Computed values

crystal; symmetry; case; measured; theory; volume [Å³ per atom]
trigonal CuGeSb₂S₅; P3m1; (0001)-plane biaxial strain: +0.5%; -; rev-vdW-DF2; 21
PbCdSe2; R3m; -; -; revPBE; 36
orthorhombic gold lead tin phosphide Au₄PbSnP₄; Amm2; -; -; vdW-DF2; 24
Rb2HgF4; I4/mmm; at 1 GPa; -; DFT (PBEsol); 20
monoclinic scandium indium aluminum nitride ScInAlN₃; Cm; (001)-plane biaxial strain: -1.2%; -; DFT (PBEsol); 11
spinel Ni₃O₄; -; (001)-plane biaxial strain: +2%; -; DFT (PBEsol); 9
monoclinic YInGa₂Al₂P₆; Cm; -; -; MACE-MPA-0 (machine-learned potential); 23
hexagonal MoSn₂ intermetallic; P6₂22; (0001)-plane biaxial strain: -1.6%; -; DFT (PBE); 19
rhombohedral bismuth scandium oxide; R3c; -; BiScO3 (C2): volume = 13.73 Å³/atom (diffraction); LAK; 14
trigonal rubidium silver iodide Rb₂AgI₃; P-3m1; -; Rb2AgI3 (Pnma): volume = 41.90 Å³/atom (diffraction); DFT (PBEsol); 39
monoclinic GaAl₅P₂Sb₄; Cm; +4.5% axial strain in the [010] direction; -; PET-OMat-S (machine-learned potential); 27
β′-ZnAg; -; -; volume = 15.72 Å³/atom (diffraction); CHGNet 0.3.0 (machine-learned potential); 16
monoclinic ordered Si₀.₅Ge₀.₁₂₅Sn₀.₃₇₅; Cm; +2% axial strain in the [100] direction; -; DFT (PBEsol); 26
tetragonal calcium lanthanum aluminum oxide CaLaAlO₄; I4mm; (110)-plane biaxial strain: +3%; -; MACE-MPA-0 (machine-learned potential); 13
orthorhombic ferrous selenide; Cmme; -1.5% axial strain in the [010] direction; unstrained FeSe (P4/nmm): volume = 19.65 Å³/atom (293 K, diffraction); rev-vdW-DF2; 18
HfZrTa2Te8; P2/m; +1.2% uniaxial strain along [010]; -; PBE+D3(BJ); 27
copper; -; -; volume = 11.49 Å³/atom (180 K, diffraction); PW91; 12
monoclinic Ta₃VN₄O₄; Cm; -; -; DFT (PBEsol); 13
rhombohedral Ga₂InB₃N₆; R3; P = 3 GPa; -; r²SCAN+rVV10; 11
tetragonal tungsten triselenide; P4/nmm; -; -; DFT (PBEsol); 33
trigonal MnFe₂Ni₉ intermetallic; P-3m1; (0001)-plane biaxial strain: +0.75%; -; SevenNet-0 (machine-learned potential); 11
LaPd2Al3; P6/mmm; -; volume = 18.51 Å³/atom (diffraction); MACE-MPA-0 (machine-learned potential); 19
indium(III) antimonide; -; -; volume = 34.12 Å³/atom (diffraction); optB88-vdW; 37
trigonal In₄Al₂As₃Sb₃; P3m1; -0.8% axial strain in the [11-20] direction; -; PET-OMat-S (machine-learned potential); 31
nickel; -; -; volume = 10.94 Å³/atom (293 K, diffraction); DFT (PBEsol); 10
RuCuAl4; P21/m; -3% uniaxial strain along [001]; -; DFT (PBEsol); 16
hexagonal Ti₃Co₃Ge₂Si; P-6; (0001)-plane biaxial strain: +1%; -; DFT (PBEsol); 13
orthorhombic hafnium molybdenum nitride HfMoN₂; Pmm2; -; -; DFT (PBE); 11
InN; F-43m; -; InN (P63mc): volume = 15.39 Å³/atom (diffraction); DFT (PBEsol); 15
tetragonal barium zirconium titanium oxide Ba₂ZrTiO₆; P4/mmm; -0.8% axial strain in the [001] direction; -; rigid-ion Morse (force field); 14
L10 NiFe; P4/mmm; +1% biaxial strain in the (001) plane; unstrained NiFe (P4/mmm): volume = 11.49 Å³/atom (diffraction); DFT (PBE); 11
MgSnO2; P4/nmm; -; -; r²SCAN+rVV10; 14